| Compound | Symmetry | System | Functional | Remark | Result | expt. |
|---|---|---|---|---|---|---|
| vacancy-ordered double perovskite cesium hexabromostannate(111) surface | Fm-3m | d_slab = 18.7 Å | GGA-PBEsol | - | valence band maximum below the vacuum level 6.24 eV | - |
| Ge1 O4 Sn1(010) surface | Cmmm | d_slab = 6.6 Å | SCAN | - | valence band maximum below the vacuum level 8.08 eV | - |
| S3 Se1 Sn1 Ti1 | P3m1 | neutral Ti_Sn (next to 6 S), 36-atom cell, chemical potentials of the pure elements | r²SCAN+D3(BJ) | - | defect formation enthalpy ΔHf -2.40 eV | - |
| TaAs2 (tantalum diarsenide) | C2/m | Ge_As (6-fold site), dopant: Ge, 4.17% | GGA-PBEsol | - | cell parameter a 9.330 Å; lattice parameter b 3.366 Å; lattice parameter c 7.768 Å; doped-site bond distance d_avg, averaged over the 6 nearest neighbours 2.673 Å; relative change in mean atomic volume -0.043 % | - |
| Ta2O5 (tantalum pentoxide) | Pbam | Cl_O (site 1 of 3), substitution level 1/20 | GGA-PBE | - | total spin magnetic moment of the cell 0.945 μB; highest spin moment of any atom 0.338 μB | - |
| MoRu | P-6m2 | (11-20) surface, 5.5 Å film | PET-MAD-S 1.6 (machine-learned potential) | - | surface energy per unit area 2.96 J m-2 | - |
| ScZnInO4 (scandium zinc indium oxide) | R3m | (11-20) slab, d_slab = 3.4 Å | GGA-PBE | doubtful: it includes the strain energy of another functional's geometry | surface energy per unit area 0.97 J m-2 | - |
| Ir2NiSi6 (iridium nickel silicide) | C2/m | neutral V_Ni, 36-atom cell, chemical potentials of the pure elements | GGA-PBEsol | - | defect formation enthalpy ΔHf 2.70 eV | - |
| 4H-silicon carbide(10-10) surface | P63mc | H-terminated 8.0 Å slab | r2SCAN meta-GGA | - | EA 2.07 eV | - |
| Hf3ZnCo2Ga3 intermetallic | P-6 | - | GGA-PBEsol | - | density 11.24 g/cm3; mean nearest-neighbor separation 2.527 Å; cell parameter a 6.857 Å; lattice parameter c 3.367 Å; mean Co–neighbor distance (9 nearest neighbors) 2.567 Å; mean Zn–neighbor distance (9 nearest neighbors) 2.719 Å | - |
| Cs2CdHgBr6 | P-3m1 | - | r²SCAN0 | - | calculated bandgap 4.00 eV | - |
| WMoO6 (tungsten molybdenum oxide) | Pm | - | rev-vdW-DF2 | - | cell volume per atom 12.7 Å^3/atom | - |
| B1 lithium hydride(110) surface | - | d_slab = 8.5 Å | DFT-LDA | - | EA 1.64 eV | - |
| VFe2Co intermetallic | P4/mmm | - | GGA-PBEsol | doubtful | cell volume per atom 11.1 Å^3/atom | - |
| Pt3 S2 Se4 | P-3m1 | neutral Se_Pt (next to 3 S and 3 Se), supercell of 36 atoms | PBE+D3(BJ) | - | mean outward relaxation of the nearest neighbours around the defect 0.135 Å; displacement d_max of the most displaced host atom 0.175 Å | - |
| B2NP | R3m | (11-20) surface, 8.7 Å film | GGA-PBE | - | mean nearest-neighbor separation 1.637 Å; film thickness (nucleus to nucleus) 8.144 Å; shortest interatomic distance 1.487 Å | - |
| wurtzite magnesium telluride | - | P_Te, substitution level 1/18 | PET-OMat-S+D3(BJ) (machine-learned potential) | - | substitution energy 1.05 eV | - |
| Hg1 S1 Se1 Zn1 | R3m | - | r²SCAN+D3(BJ) | - | stiffness matrix element C44 18.22 GPa; Voigt-Reuss-Hill Poisson ratio ν_VRH 0.354; vL (polycrystal) 3.671 km s⁻¹; transverse sound velocity vt of the polycrystalline aggregate 1.747 km s⁻¹; θD from elastic constants 203.3 K | - |
| Re3MoTe8 | Pm | - | PBE+D3(BJ) | - | cell volume per atom 24.3 Å^3/atom | - |
| Ti2WMoTe8 (titanium tungsten molybdenum telluride) | P3m1 | - | rev-vdW-DF2 | - | cell parameter a 3.617 Å; lattice parameter c 27.74 Å | - |
| half-Heusler ZrCoSb | F-43m | Sn substituting for Sb, 1 in 8 | GGA-PBEsol | - | substitution energy 1.03 eV | - |
| Al1 As1 In1 P1 | P3m1 | - | PET-OMat-S (machine-learned potential) | - | cell volume per atom 24.9 Å^3/atom | - |
| epsilon-indium monoselenide | P-6m2 | atomically thin sheet, 3-layer stack | PBE+D3(BJ) | - | EA 4.70 eV | InSe (layered, R3m): electron affinity = 4.45 eV (few layers) |
| Al3 As1 Ga1 P3 | Pmm2 | neutral V_Ga, supercell of 32 atoms | PBEsol+D3(BJ) | doubtful | total spin magnetic moment of the cell 0.182 μB; highest spin moment of any atom 0.017 μB | - |
| Ga2AlP2As | P3m1 | Sn substituting for As, 1 in 4 | PBE+D3(BJ) | doubtful: the moment doesn't fit the electron count, so bands are partly filled on this k-mesh | total spin magnetic moment of the cell 0.555 μB; highest spin moment of any atom 0.093 μB | - |
| InGa2N3 | P63mc | neutral Ga vacancy (site 1 of 2), 36-atom cell | GGA-PBEsol | - | mean outward relaxation of the nearest neighbours around the defect 0.273 Å; displacement d_max of the most displaced host atom 0.377 Å | - |
| Al3 As4 Ga1 In2 Sb2 | Cm | - | HSE06@PBE | - | calculated bandgap 1.17 eV | - |
| RuIr intermetallic | P-3m1 | (10-10) slab, d_slab = 4.7 Å | GGA-PBEsol | - | vacuum work function 5.30 eV | - |
| Ge1 Si3 Sn2 | Cm | - | GGA-PBE | - | cell parameter a 13.85 Å; lattice parameter b 4.125 Å; lattice parameter c 5.916 Å; density 4.279 g/cm3; mean nearest-neighbor separation 2.474 Å; angle β between the conventional lattice vectors a and c 115.1 ° | - |
| Ge3 Mg8 Si1 | Pm-3m | Ca_Mg, substitution level 1/16 | HSE06@PBE | - | calculated maximum gap around the Fermi energy 0.601 eV; calculated energy gap between occupied and unoccupied states 0.601 eV | - |
| CaHF | F-43m | Y substituting for Ca, 1 in 8 | DFT-LDA | - | calculated maximum gap around the Fermi energy 3.905 eV; calculated energy gap between occupied and unoccupied states 0.000 eV | - |
| C1 N3 Zr4(010) surface | C2/m | d_slab = 4.8 Å | GGA-PBE | - | vacuum work function 3.36 eV | - |